Task: estimate the DFT-PBEsol result for HgCs₂GeCl₆ in Amm2.
Answer: theoretical bandgap energy 0.00 eV

Q: What does hybrid DFT (HSE06) give for Mg4Sb2O9 in P-3c1?
A: The theoretical bandgap energy is 4.41 eV.

Task: estimate the DFT-PBE result for an atomically thin sheet of PbMgO₂ (biaxial strain ε_∥ = +1.5%).
Answer: theoretical bandgap energy 2.71 eV

Task: estimate the DFT (r2SCAN) result for ordered In₀.₂Ga₀.₈P₀.₈Sb₀.₂ in R3m (uniaxial strain ∥ [0001]: -0.5%) (remark: doubtful: so small a gap may close between the k-points).
Answer: theoretical bandgap energy 0.06 eV

Task: estimate the rSCAN result for Ga₂InScO₆ in P3̄m1.
Answer: theoretical bandgap energy 2.72 eV

Task: estimate the TPSS result for Pt₃Ti₃GeSi₂ in P6̄.
Answer: theoretical bandgap energy 0.00 eV

Task: estimate the r2SCAN+rVV10 result for 1T-TaSe₂ in P3̄m1 (biaxially strained by -4.5% in the (0001) plane).
Answer: theoretical bandgap energy 0.00 eV
In the lab, unstrained TaSe2 (P63/mmc) shows a band gap of 0 eV (a metal, no gap).

Task: estimate the DFT-PBEsol result for tetragonal TiBaO₃ in P4mm.
Answer: theoretical bandgap energy 1.84 eV
As measured, it has a band gap of 3.3 eV (n-type).